Simulation summary

Within DFT-PBEsol, BaAlSiH [P3m1, #156] (-0.8% biaxial strain in the (0001) plane) is found to have an a-axis lattice constant of 4.265 Å, a cell length c of 5.106 Å, a density of 3.992 g/cm³, a mean nearest-neighbour distance of 2.132 Å, a minimum first-shell coordination distance d_min of H of 1.747 Å and a longest H bond length in the first coordination shell of 1.747 Å. In the lab, unstrained BaAlSiH (P3m1) shows a = 4.309 Å (powder). Within DFT-PBEsol, perovskite-type RbNbO3 [Amm2] (-1% biaxial strain in the (001) plane) is found to have a volume per atom of 13.3 Å3/atom. In experiments on unstrained RbNbO3 (Amm2), the volume is 13.63 Å³/atom (300 K, diffraction). beta-LiPb [Pm-3m] was studied in PBE+D3(BJ), where its volume per atom equals 21.6 Å3/atom. In experiments on LiPb (Pm-3m), the volume is 21.84 Å³/atom (diffraction). SnMoSe4 [P-6m2] (at 6 GPa) was studied in DFT-r2SCAN, where its D(EF) equals 0.280 states/eV per atom. Within DFT-PBE, an isolated sheet of carbon (-1.5% biaxial strain in its plane) (remark: doubtful) is found to have an E_vac − EF of 4.40 eV. Ga4PN3 [P-43m, #215] (+2% biaxial strain in the (111) plane) was studied in LAK, where its calculated lowest direct bandgap equals 0.271 eV. An isolated sheet of HfTaS2Te2 (-0.5% biaxial strain in its plane) was studied in DFT-PBEsol, where its E_vac − EF equals 4.57 eV. ScGa3O6 [R3, #146] (+2.25% uniaxial strain along [11-20], other dimensions held) was studied in GFN1-xTB (tight binding), where its E_strain equals 3.445 meV per atom and its axial stress under uniaxial loading (tensile positive) equals 4.700 GPa. Ti4NbN5 [C2/m] (+2.25% biaxial strain in the (100) plane, other dimensions held) was studied in DFT-PBE, where its mean nearest-neighbour distance equals 2.140 Å, its minimum first-shell coordination distance d_min of Nb equals 2.190 Å and its longest Nb bond length in the first coordination shell equals 2.222 Å. Within DFT-r2SCAN, wurtzite gallium antimonide [P6_3mc, #186] (at 2 GPa) is found to have a volume per atom of 27.8 Å3/atom. Within GFN1-xTB (tight binding), 2H-WSSe (+1% biaxial strain in the (0001) plane) is found to have a calculated bandgap of 1.53 eV. Experimentally, WSSe (P3m1) has an optical gap of 1.9 eV (film, 1 layer, 0 K, photoluminescence). Ca3TiCAs2 [P-6m2, #187] was studied in DFT-PBE (remark: not the ground state), where its E_f equals -0.41 eV atom⁻¹. Within DFT (LDA), Cu2SBr2 [Pmmm, #47] is found to have an electronic density of states near the Fermi level (within about 0.2 eV) of 0.868 states/eV per atom. ordered Cs0.5Rb0.5PbCl3 [P4/mmm, #123] was studied in PBE+D3(BJ), where its calculated lowest direct bandgap equals 1.948 eV. Within DFT-PBEsol, wurtzite ZnS [P63mc] is found to have a lowest zone-center optical phonon frequency (negative if imaginary) of 69.17 1/cm. Hf3ZrCN3 [R3m, #160] (+1% uniaxial strain along [0001], other dimensions held) was studied in DFT-PBE, where its mean nearest-neighbour distance equals 2.275 Å, its minimum first-shell coordination distance d_min of Zr equals 2.311 Å and its longest Zr bond length in the first coordination shell equals 2.370 Å. HfSnGeSi3N8 [Pm, #6] (at 6 GPa) was studied in LAK (remark: doubtful), where its reciprocal of the direction-averaged inverse hole effective mass equals 1.506 m0. Within PBE0@PBE, ordered Sn0.5Ge0.5Se0.25S0.5Te0.25 [Pm, #6] (-0.8% uniaxial strain along [001]) (remark: doubtful: the k-points may have missed a band edge, or a crossing of bands) is found to have a calculated lowest direct bandgap of 1.581 eV. Ba2SnTiO6 [P4/mmm, #123] (-1% biaxial strain in the (110) plane) was studied in PET-OMat-S (machine-learned potential), where its E_strain equals 2.779 meV per atom and its direction-averaged in-plane stress σip (positive for tension) equals -3.262 GPa. ordered AlP0.4As0.6 [Imm2, #44] was studied in WC, where its reciprocal of the direction-averaged inverse hole effective mass equals 0.307 m0. MgZn2Te3 [P63mc] (on the lattice of CdZn2Te3) was studied in DFT-PBEsol, where its conduction-band effective mass equals 0.10 m0. Sr2NbTiO6 [P4/mmm, #123] (+4.5% biaxial strain in the (001) plane) was studied in DFT-PBEsol, where its a-axis lattice constant equals 4.137 Å, its cell length c equals 7.757 Å, its density equals 5.152 g/cm³, its mean nearest-neighbour distance equals 2.150 Å, its minimum first-shell coordination distance d_min of O equals 1.923 Å and its longest O bond length in the first coordination shell equals 2.069 Å. CoNi3Si8 [Cmmm, #65] (+1.6% uniaxial strain along [010], other dimensions held) was studied in DFT-PBEsol, where its electronic density of states near the Fermi level (within about 0.4 eV) equals 0.202 states/eV per atom, its E_strain equals 2.443 meV per atom and its axial stress under uniaxial loading (tensile positive) equals 3.613 GPa. Within SCAN, hcp aluminum is found to have a volume per atom of 16.4 Å3/atom. When Al (Fm-3m) is measured, the volume is 16.60 Å³/atom (diffraction). Sr2HfRuO6 [C2/m, #12] (+1.5% biaxial strain in the (001) plane) was studied in vdW-DF-cx, where its magnetic moment equals 0.20 μB per atom. Within DFT-PBEsol, Co3Ge2Se2 [R-3m, #166] is found to have an E_f of -0.17 eV atom⁻¹. ordered ZnS0.2Se0.4Te0.4 [R3m, #160] was studied in revPBE, where its calculated lowest direct bandgap equals 0.606 eV. ordered W0.5Mo0.5N [Imm2, #44] (+3.6% biaxial strain in the (001) plane) was studied in DFT-PBE, where its longest W bond length in the first coordination shell equals 2.236 Å and its out-of-plane strain normal to (001) equals -2.225 %. Ga2Al2SnO8 [C2/m, #12] (+3% uniaxial strain along [001]) was studied in DFT-PBE, where its E_strain equals 6.843 meV per atom and its axial stress under uniaxial loading (tensile positive) equals 6.615 GPa. CdTiO3 [R3c] was studied in GW (G₀W₀@PBE), where its calculated bandgap equals 3.72 eV. In the lab, CdTiO3 (Pnma) shows a band gap of 2.8 eV (powder, diffuse reflectance). Within DFT-PBE, Co3Ni2Si10 [C2/m] (+1% uniaxial strain along [001]) is found to have an electronic density of states near the Fermi level (within about 0.4 eV) of 0.235 states/eV per atom, an E_strain of 1.092 meV per atom and an axial stress under uniaxial loading (tensile positive) of 2.478 GPa. niobium phosphide [P6_3/mmc, #194] (started as wurtzite) was studied in DFT (LDA) (remark: doubtful), where its mean carrier speed at the Fermi energy equals 4.254 10⁵ m/s.